Calculations on LiGaPb2O6 (space group P-31m) with LAK yield a calculated band-gap energy of 0.0 eV. With HSE06, we obtain for Pt3Cu4 (space group R3m) (+2% biaxial strain in the (0001) plane) an average DOS within approximately ±0.2 eV of the Fermi level of 0.346 states/eV per atom. With PBEsol, we obtain for Zn4AlGaO7 (space group P63/mmc) a formation energy from the elements of -1.8 eV per atom. Calculations on TaMo2Se2Te4 (space group P3m1) with LDA yield an average DOS within approximately ±0.2 eV of the Fermi level of 0.416 states/eV per atom. Calculations on Mg3YTe4 (space group Cmmm) (+3% biaxial strain in the (001) plane, other dimensions held) with PBEsol yield a calculated band-gap energy of 0.0 eV. With SevenNet-0 (machine-learned potential), we obtain for CMn2 (space group P-3m1) a K0 of 244 GPa. Calculations on RbKSrCr2O8 (space group R3m) (+1.5% biaxial strain in the (0001) plane) with r2SCAN yield an electron effective mass of 3.03 mₑ. Calculations on Ti3Ag3Au (space group Amm2) with r2SCAN yield a net spin moment of 0.1 μB/atom. With PBEsol+DMFT, we obtain for Nb6WSi (space group Pm-3) (on the lattice of V6WSi) a max. long-lived d moment (PM state) of 0.034 μB, a maximum equal-time d-shell moment of 1.703 μB and a QP mass enhancement of 1.066. With PBEsol, we obtain for RuCuF6 (space group P-31c) (on the lattice of RuAgF6) a net spin moment of 0.4 μB/atom. With EAM (force field), we obtain for Co4Pd3Ni3 (space group P3m1) (+2% uniaxial strain along [11-20]) a volume of 12 Å3/atom. With MACE-MPA-0 (machine-learned potential), we obtain for Rh5Co (space group P4/mmm) (-1% uniaxial strain along [001]) an E_strain of 1.111 meV per atom and a uniaxial stress (tension positive) of -2.578 GPa. Calculations on tantalum disulfide (TaS2) (space group R-3m) (at 6 GPa) with LDA yield a volume of 17 Å3/atom. In the lab, TaS2 (Fmm2) at ambient pressure shows a volume of 35.06 Å³/atom (diffraction). Calculations on Cu3Sb (space group P63/mmc) with SG4 yield a volume of 14 Å3/atom. Calculations on La3Te2S2 (space group C2/m) with r2SCAN yield a theoretical density of 5.229 g/cm³, a nearest-neighbor distance averaged over all atoms of 3.017 Å, a lattice parameter a of 13.95 Å, a lattice constant b of 4.281 Å, a lattice constant c of 7.919 Å and a lattice parameter β (conventional cell) of 98.75 degrees. With SevenNet-0 (machine-learned potential), we obtain for L12 Pt3Al a volume of 15 Å3/atom.